Calculations on Na2AsGeH (space group P21/m) with vdW-DF-cx (remark: doubtful: it includes the strain energy of another functional's geometry) yield a heat of formation of -0.28 eV per atom. With WC, we obtain for pyrite-type PbO2 (space group Pa-3) (-1% (001) biaxial strain) a strain energy of 1.636 meV atom⁻¹ and a mean in-plane stress (negative in compression) of -1.935 GPa. Calculations on MnN2Se2 (space group C2/m) (spins 120° spiral) with rev-vdW-DF2 (remark: doubtful) yield a ΔE vs. the calculation with initially parallel spins of 3.405 meV per Mn atom. Calculations on TaMoCo5Ni (space group P4/mmm) with r²SCAN+rVV10 yield a total magnetic moment per atom of 0.23 μ_B/atom. With PBEsol+DMFT, we obtain for Mo4Co3Ni3 (space group P3m1) a largest long-lived d-shell local moment in the paramagnetic state of 1.144 μ_B, a largest unscreened (instantaneous) d-shell local moment of 1.763 μ_B and an effective mass enhancement of 2.048. With r²SCAN, we obtain for Sc2FeAl4Sn2 (space group I4/mmm) a C33 of 180.5 GPa, a C44 of 30.95 GPa, a Poisson's ratio (Voigt–Reuss–Hill average) of 0.270, a vL (polycrystal) of 5.684 km/s, a polycrystalline shear wave velocity of 3.189 km/s and a ΘD (elastic) of 397.0 K. With TM, we obtain for rock-salt PuSb a N(E) within ~0.2 eV of EF of 2.296 states/eV per atom, a Fermi velocity averaged over the Fermi surface of 0.967 10⁵ m/s, a DOS spin polarization near EF of 96.37 %, a maximum site-projected spin moment of 4.988 μ_B and an E − E(Pm-3m) of 21.03 meV atom⁻¹. In the lab, it shows an ordered moment of 0.75 μB (single crystal, for Pu, neutron diffraction). Calculations on Hf4WN4 (space group I4/m) (biaxially strained by +3.6% in the (100) plane, cell otherwise fixed) with GGA-PBEsol yield a calculated band-gap energy of 0.00 eV. Calculations on Mg7FeO8 (space group P4/mmm) with r²SCAN yield a calculated band-gap energy of 0.00 eV. Calculations on LiNO3 (space group R-3c) (+0.5% [1-100] uniaxial strain) with HSE06@PBE yield a calculated smallest direct gap of 5.582 eV. With LAK, we obtain for HgN4H8Cl2 (space group C2/m) a CBM effective mass of 1.16 m₀. With GGA-PBEsol, we obtain for Hf3RuRh2 (space group P4/mmm) a calculated band-gap energy of 0.00 eV. Calculations on Zr4Ti2MoBi (space group Amm2) with r²SCAN yield a crystallographic density Dx of 7.634 g cm⁻³, a mean NN distance of 2.885 angstrom, a lattice parameter a of 4.680 angstrom, a lattice parameter b of 7.234 angstrom, a lattice constant c of 9.837 angstrom and an average nearest-neighbor distance at the 14-coordinate Mo site of 3.217 angstrom. Calculations on InAlPAs (space group Pmn21) with r²SCAN yield a heat of formation of -0.52 eV per atom. With PET-MAD-S 1.6 (machine-learned potential), we obtain for La2ScTe (space group Cmme) (remark: without LO-TO splitting) a highest optical phonon frequency at Γ of 170 cm⁻¹. Calculations on CsClF6 (space group R-3) with PET-MAD-S 1.6+D3(BJ) (machine-learned potential) yield an atomic volume of 16.5 A^3/atom.